DFT results

When Zr substituting for Hf in Hf2CSn MAX phase (P63/mmc) (6.25% Zr) is calculated with LDA (remark: doubtful), the average DOS within approximately ±0.4 eV of the Fermi level is 0.313 states/eV per atom.

When a (100)-oriented tetragonal lithium thiophosphate surface (I-42m) (slab thickness = 11.2 Å) is calculated with LDA, the E_vac − E_CBM is 3.60 eV.

We ran vdW-DF-cx on orthorhombic Fe5CoNi2 (Cmm2) (remark: doubtful: it includes the strain energy of another functional's geometry) and found that its enthalpy of formation is 0.03 eV/atom.

We ran PBE on a (11-20)-oriented trigonal Si2CGe surface (P3m1) (slab thickness = 7.0 Å) and found that its surface energy σ is 0.33 J m-2.

When a sheet of In3AlGa2S6 is calculated with PBEsol, the average nearest-neighbor distance is 2.413 Å, the out-of-plane distance between the outermost atoms is 4.929 Å, the cell length a is 6.393 Å, the mean separation ⟨d⟩ between gallium and its 4 closest neighbors is 2.442 Å and the mean separation ⟨d⟩ between aluminum and its 4 closest neighbors is 2.410 Å.

We ran SCAN on ReMoSbS2 (Pm) (remark: doubtful: it includes the strain energy of another functional's geometry) and found that its alloy formation enthalpy from the P21/m parent compounds Mo2SbS2 and Re2SbS2 is -28.94 meV/atom.

We ran PBEsol on the (110) surface of Heusler ScCu2In (Fm-3m) (8.9 Å film) and found that its work function φ is 4.06 eV.

We ran r²SCAN+D3(BJ) on a sheet of triclinic Cd3Br4Cl2 (P-1) (1-layer) and found that its E_vac − E_CBM is 3.62 eV.

We ran SevenNet-l3i5+D3(BJ) (machine-learned potential) on monoclinic MgZn2CdO4 (Pm) and found that its K0 is 121 GPa.

We ran PBE0@PBE on rutile magnesium fluoride and found that its calculated smallest direct gap is 9.905 eV. Experiment gives MgF2 (P42/mnm) a band gap of 12.0 eV.

When a (11-20) film of MgSe (about 8 Å thick, with Te for the outermost Se) is calculated with PBEsol, the E_vac − E_CBM is 3.41 eV.

We ran LDA on In2GaP3 (Cmc21) and found that its enthalpy of formation is -0.28 eV/atom.

When As substituting for Se in Pb2SSe (Pmmn) (1 in 8) is calculated with PET-MAD-S 1.6 (machine-learned potential), the ΔE_sub is 1.38 eV.

We ran r²SCAN+rVV10 on trigonal WSSe (P3m1) and found that its calculated largest gap near EF is 0.789 eV and its calculated energy gap between occupied and unoccupied states is 0.789 eV. When WSSe (P3m1) is measured, the optical gap is 1.89 eV (film, 1 layer, 4 K, reflectance contrast and photoluminescence).

We ran HSE03 on a sheet of SnPbPt2S3Se5 (remark: doubtful: it includes the strain energy of another functional's geometry) and found that its mixing energy relative to isostructural Sn2Pt2S3Se5 and Pb2Pt2S3Se5 sheets is 3.201 meV/atom.

We ran PET-OMat-S (machine-learned potential) on a sheet of ordered W0.5Mo0.5S2 and found that its enthalpy of formation is -0.68 eV/atom.

We ran PBEsol on S substituting for As (site 2 of 4) in Sr3Ge2As4 (P21/c) (1 in 16) and found that its cell length a is 7.575 Å, its lattice constant b is 18.34 Å, its unit-cell edge length c is 7.432 Å, its ⟨dNN⟩ at the dopant site is 2.475 Å and its per-atom volume change ΔV/V0 is -0.769 %.

When a Tl(Cd) center in orthorhombic CdInAlO4 (Imma) (1 out of 4) is calculated with vdW-DF2 (remark: doubtful: it includes the strain energy of another functional's geometry), the ΔE_sub is 1.87 eV.

When a V(Si)^0 center (site 2 of 2) in trigonal Si6Sn3GeC2 (P3) (36-atom supercell) is calculated with PBEsol, the calculated energy gap between occupied and unoccupied states is 0.000 eV.

We ran PBE on a V(Sb)^0 center in tetragonal YLaSb2Te2 (P4mm) (pure-element reservoirs, 24-atom supercell) (remark: doubtful: it includes the strain energy of another functional's geometry) and found that its formation energy is 0.73 eV.

When a (010)-oriented FeB-type titanium monosilicide surface (Pnma) (slab thickness = 9.1 Å) is calculated with WC, the work function φ is 3.71 eV.

When monoclinic LiAsSe2 (C2/m) is calculated with PBEsol, the cell length a is 7.696 Å, the lattice constant b is 7.681 Å, the unit-cell edge length c is 5.569 Å, the mass density is 4.847 g/cc, the average nearest-neighbor distance is 2.489 Å and the conventional unit-cell parameter β is 93.33 degrees.

When Pb2ZrTiO6 (P4mm) is calculated with GW (G₀W₀@PBE), the calculated band gap Eg is 3.61 eV.

We ran LDA on rhombohedral NaSbSeTe (R3m) and found that its electron effective mass is 0.14 m_0.